Crystal & Space group & Case & observed & Method & Remark & Result \\
\hline
tetragonal BaLiAgGeSe$_{4}$ & No. 82 & - & - & HSE06 & - & calculated band gap 1.5 eV \\
beta-Sn3N4 & P63/m & (0001) surface, 3.4 Å film & Sn3N4 (Fd-3m): ionisation energy = 5.9 eV (film) & PBEsol & - & ionization potential 6.1 eV \\
monoclinic VSn$_{2}$SSe$_{5}$ & No. 8 & 2D sheet, number of layers: 2 & - & PBE+D3(BJ) & - & mean distance to the nearest neighbour 2.499 Å; height between the outermost atoms 8.800 Å; mean spacing of the layers 5.736 Å \\
chalcopyrite CuGaSe$_{2}$(110) surface & - & 4.0 Å thin film & CuGaSe2 (I-42d): electron affinity = 4 eV & PW91 & - & electron affinity 3.5 eV \\
monoclinic Mg$_{5}$Zn$_{2}$O$_{7}$ & No. 12 & - & - & PBEsol & without LO-TO splitting & highest zone-center phonon 570 cm-1 \\
rhombohedral GaAlO$_{3}$(11$\bar{2}$0) surface & No. 161 & 4.9 Å thin film & - & PBE & - & electron affinity 4.8 eV \\
gamma-Ge$_{3}$N$_{4}$ & - & substitutional C on the N site, substituted fraction x = 1/16 & - & PBEsol & - & lattice constant a 8.258 Å; mean distance from the doped site to its 4 nearest neighbours 1.988 Å; change in volume per atom 0.973 % \\
MoAl2 & P4/mmm & neutral Al-on-Mo antisite, 36-atom cell, Al-rich & - & r²SCAN & - & formation energy -0.6 eV \\
monoclinic Cu$_{2}$NI & No. 5 & - & - & PBEsol & - & formation energy 0.3 eV/atom \\
zinc-blende SiGe & F-43m & (110) surface, 9.9 Å film, hydrogen-capped & - & HSE06@PBE & - & ionization potential 4.9 eV \\
triclinic Bi$_{4}$InSbTe$_{9}$ & No. 1 & neutral Bi monovacancy (site 4 of 4), vs. pure elements, 30 atoms/cell & - & PBE+D3 & doubtful: it includes the strain energy of another functional's geometry & formation energy 1.9 eV \\
trigonal Ti$_{4}$In$_{2}$CN & No. 164 & - & - & PBEsol & - & lattice constant a 3.094 Å; lattice constant c 13.88 Å \\